r2SCAN meta-GGA run on copper(II) hydroxyfluoride (Cu(OH)F) [Cc, No. 9] finished: volume = 10.0 Å³ per atom; vs experiment: Cu(OH)F (P21/c): volume = 9.87 Å³/atom (diffraction)
r2SCAN meta-GGA run on CsLuZn3Te5 [R3m, No. 160] finished: formation energy = -0.95 eV per atom
r2SCAN+rVV10 run on CuHgAlI6 [C2, No. 5] finished: density = 4.65 g/cm³, energy above competing phases = 28 meV/atom, cohesive energy = 2.39 eV/atom
r2SCAN meta-GGA run on Ag2PtCl6 [P-31m] finished: volume = 22.3 Å³ per atom
DFT (PBE) run on KSmTe2 [Fd-3m], no spin (remark: 4f levels left out) finished: calculated band gap = 1.19 eV
r2SCAN meta-GGA run on CsFe4As4 [Cmmm, No. 65] finished: largest atomic moment = 2.72 μB, magnetisation = 0.00 T, size of the spin polarisation at Fermi level = 0.0 %, lead of parallel spins over the best other order = -235 meV per magnetic atom
PBEsol+DMFT at 600 K with a fixed double counting, paramagnetic run on BaTiFeAs2 [I-4m2, No. 119], double counting: fixed, kelvin: 600 finished: paramagnet's gap by DMFT = 0.0 eV, paramagnet's largest lasting local moment along one axis by DMFT = 2.1 μB, largest instantaneous local moment along one axis by DMFT = 2.49 μB
r2SCAN+rVV10 run on CrSbPo [Pca2_1, No. 29] finished: largest atomic moment = 3.18 μB, magnetisation = 0.45 T, lead of parallel spins over the best other order = 20 meV per magnetic atom
r2SCANh run on LiLuS2 [I41/amd] finished: volume = 19.4 Å³ per atom
r2SCAN+rVV10 run on MgCr2Te4 [Fd-3m, No. 227] finished: density = 5.48 g/cm³, energy above competing phases = 16 meV/atom, cohesive energy = 3.36 eV/atom
r2SCAN+rVV10 run on MoSeCl3 [C2/m, No. 12] finished: magnetic moment = 0.00 μB per atom
DFT (PBE) run on xenotime-type scandium(III) phosphate finished: bulk modulus = 147 GPa
DFT (PBEsol) run on NbV2N [C222_1, No. 20] finished: density = 7.09 g/cm³, states at Fermi level = 0.60 per eV per atom
r2SCAN meta-GGA run on K3Na12I5F10 [P4/mmm] finished: formation energy = -2.46 eV per atom
r2SCAN meta-GGA run on LaPd3Pb2 [P6/mmm, No. 191] finished: magnetic moment = 0.00 μB per atom
PBE with spin-orbit coupling, self-consistent run on Ti2Co4SnSi [R-3m] finished: self-consistent anisotropy constant K in PBE = 0.21 MJ/m³, self-consistent anisotropy energy per magnetic atom in PBE = 0.033 meV
r2SCAN meta-GGA run on Th2CH3 [P-3m1, No. 164] finished: volume = 13.1 Å³ per atom
r2SCANh run on Ca2H3Br [P-3m1, No. 164] finished: magnetic moment = 0.00 μB per atom
r2SCAN+U run on MnFeRe2O8 [Cm, No. 8] finished: largest atomic moment = 3.99 μB, magnetisation = 0.00 T, lead of parallel spins over the best other order = -63 meV per magnetic atom
r2SCAN+rVV10 run on BaSn2As2 [R-3m] finished: magnetic moment = 0.00 μB per atom
DFT (PBE) run on Ti3TaNb4 [Im-3m, No. 229] finished: volume = 17.7 Å³ per atom
r2SCAN meta-GGA run on zircon-type scandium orthoarsenate [I4_1/amd, No. 141] finished: density = 4.41 g/cm³, energy above competing phases = -155 meV/atom
DFT (PBE) run on Mn3(BO3)4 [R32, No. 155] finished: formation energy = -1.95 eV per atom
r2SCAN meta-GGA run on ScMn6Ga4Ge2 [P6/mmm] finished: magnetic moment = 0.00 μB per atom